Computed values

According to DFT (PBEsol), hcp nickel (P63/mmc) has a density of states within about 0.2 eV of the Fermi level of 1.973 states/eV per atom, a mean Fermi velocity of 2.011 10⁵ m/s, a spin polarisation near the Fermi level of -83.49 % and a largest spin moment on one atom of 0.683 μB. Measurements on Ni (Fm-3m) find an ordered moment of 0.62 μB (for Ni, neutron scattering).
At the PBEsol+SOC level, RhTa(100) (Pmma) (13.6 Å film) shows a surface energy of 2.52 J/m2.